{"formula": "AlN2Sc", "sg": "R-3m", "case": "(11-20) slab, 9.1 Å thick film", "xc": "DFT (LDA)", "valence band maximum below the vacuum level [eV]": 4.0}
{"formula": "scheelite-type NaO4Re", "case": "(0 0 1) slab, 8.7 Å thick film", "xc": "DFT-PBEsol", "valence band maximum below the vacuum level [eV]": 8.0}
{"formula": "orthorhombic LaO3Sc", "case": "(1 0 0) slab, 11.5 Å thick film", "xc": "DFT-PBE", "valence band maximum below the vacuum level [eV]": 5.4}
{"formula": "SnGe2O6", "sg": "C2/c", "case": "(001) surface, 5.3 Å film", "xc": "DFT-HSE06", "valence band maximum below the vacuum level [eV]": 7.9}
{"formula": "GeSb2Se2Te2", "sg": "R3m", "case": "2D sheet, layer count 1", "xc": "DFT-PBE", "remark": "doubtful", "valence band maximum below the vacuum level [eV]": 5.7}
{"formula": "laurionite-type BrHOPb", "case": "(1 0 0) slab, 10.9 Å thick film", "xc": "DFT-PBEsol", "valence band maximum below the vacuum level [eV]": 6.5}
{"formula": "S3Se5Sn4", "sg": "Cm", "case": "2D sheet, layer count 2", "xc": "PBE+D3", "remark": "doubtful", "valence band maximum below the vacuum level [eV]": 6.2}
{"formula": "GeO4Sn", "sg": "P2_1/c", "case": "(0 0 1) slab, 10.2 Å thick film", "xc": "DFT-PBEsol", "valence band maximum below the vacuum level [eV]": 7.3}
{"formula": "CdHgSe2", "sg": "P3m1", "case": "(11-20) surface, 6.6 Å film", "xc": "DFT-PBE", "valence band maximum below the vacuum level [eV]": 5.7}
{"formula": "GeSb2Se4", "case": "neutral Se_Ge in a sheet, 28-site supercell", "xc": "optB88-vdW", "remark": "doubtful", "valence band maximum below the vacuum level [eV]": 4.8}
{"formula": "Mg3O5Zn2", "sg": "C2/m", "case": "(1 0 0) slab, 12.8 Å thick film", "xc": "DFT-PBE", "valence band maximum below the vacuum level [eV]": 3.8}
{"formula": "Cd3Se2Te", "sg": "P3m1", "case": "(11-20) surface, 6.6 Å film", "xc": "HSEsol", "valence band maximum below the vacuum level [eV]": 6.1}
{"formula": "Ga5As2Sb3", "case": "(100) film, about 8 Å thick ({110} on the underlying cubic axes), with N for the outermost As", "xc": "r²SCAN+rVV10", "valence band maximum below the vacuum level [eV]": 4.9}
{"formula": "Cl4MnNa2", "sg": "Pbam", "case": "(0 1 0) slab, 12.0 Å thick film", "xc": "DFT-PBE", "valence band maximum below the vacuum level [eV]": 5.7}
{"formula": "AlAsGaN", "sg": "P3m1", "case": "(11-20) slab, 5.3 Å thick film", "xc": "DFT (LDA)", "valence band maximum below the vacuum level [eV]": 5.2}
{"formula": "RbKBrI", "sg": "P4/mmm", "case": "(110) surface, 14.1 Å film", "xc": "PBE+D3(BJ)", "valence band maximum below the vacuum level [eV]": 5.8}
{"formula": "CsI3", "sg": "Pnma", "case": "(0 0 1) slab, 10.1 Å thick film", "xc": "HSE06@PBE", "valence band maximum below the vacuum level [eV]": 6.5}
{"formula": "AsFMo", "sg": "R3m", "case": "2D sheet, layer count 3", "xc": "LAK", "remark": "doubtful", "valence band maximum below the vacuum level [eV]": 5.9}
{"formula": "α-cristobalite SiO2", "sg": "P41212", "case": "(100) surface, 10.2 Å film", "experimental value": "SiO2 (amorphous): ionisation energy 9.4 eV", "xc": "optB86b-vdW", "valence band maximum below the vacuum level [eV]": 7.3}
{"formula": "cinnabar-type HgSe", "sg": "P3_121", "case": "(10-10) slab, 6.2 Å thick film", "experimental value": "HgSe (F-43m): ionisation energy 5.8 eV (photoelectric threshold)", "xc": "DFT-PBEsol", "valence band maximum below the vacuum level [eV]": 5.3}
{"formula": "GaInS3", "sg": "R3c", "case": "(11-20) slab, 12.7 Å thick film", "xc": "DFT-PBEsol", "valence band maximum below the vacuum level [eV]": 6.6}
{"formula": "BiITe", "case": "Si_Bi in a sheet, +0.75% in-plane biaxial strain, 25% Si doping", "xc": "PBE+D3(BJ)", "remark": "doubtful", "valence band maximum below the vacuum level [eV]": 5.2}
{"formula": "Mg5S4Te", "sg": "R-3m", "case": "(11-20) slab, 5.7 Å thick film", "xc": "DFT-PBEsol", "valence band maximum below the vacuum level [eV]": 4.3}
{"formula": "Al6As3P2Sb", "sg": "Cm", "case": "(0 1 0) slab, 12.1 Å thick film", "xc": "DFT-r2SCAN", "valence band maximum below the vacuum level [eV]": 5.5}
{"formula": "wurtzite AlP", "sg": "P6_3mc", "case": "(11-20) slab, 11.7 Å thick film", "xc": "DFT-PBE", "valence band maximum below the vacuum level [eV]": 5.8}
{"formula": "greenockite (CdS)", "case": "(11-20) slab, 4.2 Å thick film", "experimental value": "CdS (P63mc): ionisation energy 7.26 eV (photoemission)", "xc": "HSE06@PBE", "valence band maximum below the vacuum level [eV]": 6.8}
{"formula": "PtPdSe4", "sg": "P21/c", "case": "(010) surface, 8.9 Å film", "xc": "DFT-PBE", "valence band maximum below the vacuum level [eV]": 4.7}
{"formula": "rhombohedral BiI3", "sg": "R-3", "case": "2D sheet, layer count 4", "experimental value": "BiI3 (R-3): ionisation energy 6 eV (film, ultraviolet photoelectron spectroscopy)", "xc": "HSE06+D3(BJ)", "valence band maximum below the vacuum level [eV]": 6.9}
{"formula": "WMo2S3Se3", "sg": "Cm", "case": "sheet, 2 layers", "xc": "DFT-PBE", "remark": "doubtful", "valence band maximum below the vacuum level [eV]": 4.9}
{"formula": "Ge2SiSn", "sg": "I-42d", "case": "(1 1 0) slab, film thickness: 6.3 Å, termination: H", "xc": "HSE06@PBE", "valence band maximum below the vacuum level [eV]": 5.1}
{"formula": "beta-N4Si3", "sg": "P6_3/m", "case": "(0001) slab, 7.3 Å thick film", "xc": "DFT-PBEsol", "valence band maximum below the vacuum level [eV]": 5.8}
{"formula": "Sb2SeTe2", "case": "S_Se in a sheet, 1/7 substitution", "xc": "DFT-PBEsol", "remark": "doubtful", "valence band maximum below the vacuum level [eV]": 5.1}